formula	symmetry	case	lab value	theory	remark	result
PdSBr	C2/m	+3% biaxial strain in the (001) plane, other dimensions held	-	HSE12	-	calculated smallest valence-to-conduction band gap at the same k-point 2.065 eV
rhombohedral perovskite potassium niobate	-	ε_biax = -2% in the (10-10) plane	-	GW (G0W0@LDA)	-	calculated smallest valence-to-conduction band gap at the same k-point 4.031 eV
CSe2	Cmce	at 4 GPa	-	HISS	-	calculated smallest valence-to-conduction band gap at the same k-point 2.127 eV
WMo2Se4Te2	P3m1	-	-	r2SCAN+rVV10	-	calculated smallest valence-to-conduction band gap at the same k-point 0.819 eV
chalcopyrite cadmium silicon phosphide	-	uniaxial strain ε = -0.8% along [110]	unstrained CdSiP2 (chalcopyrite, I-42d): smallest direct gap 2.75 eV (300 K, A, B, C transitions unresolved, electroreflectance)	r2SCAN0+SOC	-	calculated smallest valence-to-conduction band gap at the same k-point 2.840 eV
tetragonal Cu2CdHfSe4	No. 121	-	-	HSE	-	calculated smallest valence-to-conduction band gap at the same k-point 2.122 eV
rhombohedral LaInSeTe	No. 160	-	-	DSH	-	calculated smallest valence-to-conduction band gap at the same k-point 2.119 eV
monoclinic acetonitrile	No. 14	-	-	HSE06+D3(BJ)	-	calculated smallest valence-to-conduction band gap at the same k-point 8.592 eV
cubic TlYbF3	No. 221	-	-	HSE	4f levels left out	calculated smallest valence-to-conduction band gap at the same k-point 5.650 eV; median optical transition energy 9.527 eV
trigonal CaBAsO5	No. 152	-	-	HSE12s	-	calculated smallest valence-to-conduction band gap at the same k-point 5.679 eV
SnPt4S7Se3	P3m1	-	-	HSE	-	calculated smallest valence-to-conduction band gap at the same k-point 1.475 eV
tetragonal KCuH3	No. 139	at the lattice parameters of KAuH3	-	HSE	-	calculated smallest valence-to-conduction band gap at the same k-point 2.424 eV
orthorhombic HfZr7N8O4	No. 44	-	-	GGA-PBEsol	-	calculated smallest valence-to-conduction band gap at the same k-point 1.563 eV
monoclinic CH5NS2	No. 7	under an applied pressure of 4 GPa	-	DD-RSH-CAM	-	calculated smallest valence-to-conduction band gap at the same k-point 3.487 eV
triclinic C3H7NO2	No. 2	under an applied pressure of 1 GPa	-	HSE06+D3	-	calculated smallest valence-to-conduction band gap at the same k-point 7.670 eV
anorpiment (arsenic trisulfide)	No. 2	under an applied pressure of 0.5 GPa	As2S3 (phase not stated) at ambient pressure: smallest direct gap 2.9 eV (single crystal, optical absorption and reflectivity)	PBEsol+D3(BJ)	doubtful: it relaxed to a cell whose proportions differ from the given one's by over 8%	calculated smallest valence-to-conduction band gap at the same k-point 1.342 eV
Cd2TeSO8	P-4m2	-	-	r²SCAN	-	calculated smallest valence-to-conduction band gap at the same k-point 2.752 eV
rhombohedral nitrogen	No. 167	[1-100], [11-20] shear strain component = +3.6%	N2 (Pa-3): optical gap 8.5 eV (film, 6 K, VUV absorption)	GW (G0W0@r2SCAN)	-	calculated smallest valence-to-conduction band gap at the same k-point 13.63 eV
orthorhombic MgIn2ZrN4	No. 25	-	-	BLYP	-	calculated smallest valence-to-conduction band gap at the same k-point 0.805 eV
monoclinic C6H10S2	No. 14	ε_biax = -0.75% in the (001) plane	-	rVV10	-	calculated smallest valence-to-conduction band gap at the same k-point 3.015 eV
tetragonal PICl6	No. 113	under an applied pressure of 4 GPa	-	HSE06+D3	-	calculated smallest valence-to-conduction band gap at the same k-point 3.828 eV; median optical transition energy 9.641 eV
orthorhombic Ga4NP2As	No. 25	at the lattice parameters of Al4NP2As	-	r2SCAN0	-	calculated smallest valence-to-conduction band gap at the same k-point 1.996 eV
tetragonal Pb2TiO4	No. 139	under an applied pressure of 6 GPa	-	RS-DDH	-	calculated smallest valence-to-conduction band gap at the same k-point 2.450 eV
triclinic magnesium pyrovanadate	-	+3% (001) biaxial strain, out-of-plane dimension fixed	-	HSE	-	calculated smallest valence-to-conduction band gap at the same k-point 4.633 eV; hole effective mass (harmonic mean over directions) 3.193 m_e; energy difference ΔE with respect to the unstrained lattice 12.91 meV per atom; average in-plane stress (tensile positive) 5.053 GPa